First-principles data

trigonal HgCd₃S₃Se [P3m1]
functional: AM05
volume: 26.1 Å³/atom

trigonal Ca₃Zn₆As₃BiP₂ [P31m], +0.8% strain applied along the [112̄0] axis
functional: PET-OMAD-S+D3(BJ) (machine-learned potential)
volume: 19.8 Å³/atom

tetragonal LaNiBN [P4/nmm], +1.6% equibiaxial strain in (110)
functional: CHGNet 0.3.0 (machine-learned potential)
volume: 13.3 Å³/atom
expt.: unstrained LaNiBN (P4/nmm): volume 13.29 Å³/atom (diffraction)

monoclinic NaFeO₂ [C2/m]
functional: DFT-PBEsol
volume: 10.4 Å³/atom
expt.: NaFeO2 (Pna21): volume 13.60 Å³/atom (diffraction)

orthorhombic RbRu₂Ge₂ [Fddd], +2% equibiaxial strain in (100)
functional: DFT-PBE
volume: 22.6 Å³/atom

Ca2FeMoBi4 [P-4m2], at 1.5 GPa
functional: MACE-MPA-0 (machine-learned potential)
volume: 25.9 Å³/atom

HfSeS [P-3m1], +3% biaxial strain in the (0001) plane
functional: DFT (LDA)
volume: 23.0 Å³/atom

tetragonal HfWSe₅ [I4mm], P = 2 GPa
functional: DFT-PBE
volume: 38.6 Å³/atom

stishovite (SiO2) [P42/mnm], at 8 GPa
functional: DFT-PBEsol
volume: 7.7 Å³/atom
expt.: SiO2 (P42/mnm) at ambient pressure: volume 7.75 Å³/atom (diffraction)

trigonal TaSi₃C₄ [P3m1]
functional: PW91
volume: 11.4 Å³/atom

monoclinic Li₂CrO₃ [C2/c]
functional: PBE+U
volume: 10.3 Å³/atom

monoclinic HfNb₃Si₄ [Pm]
functional: PET-OMat-S (machine-learned potential)
volume: 15.9 Å³/atom

cubic VCoSi [F4̄3m], -1% equibiaxial strain in (001)
functional: DFT-PBE
volume: 13.1 Å³/atom
expt.: unstrained VCoSi (Pnma): volume 12.23 Å³/atom (293 K, diffraction)

Rh2NiCu2Al5 [C2/m], +0.8% uniaxial strain along [010]
functional: RPBE
volume: 14.5 Å³/atom

TaMoCo2Al4 [Pmm2]
functional: DFT-PBE
remark: not the ground state
volume: 14.4 Å³/atom

orthorhombic W₃MoGeSi₇ [Amm2], -1.5% equibiaxial strain in (010)
functional: PET-OMat-S (machine-learned potential)
volume: 13.6 Å³/atom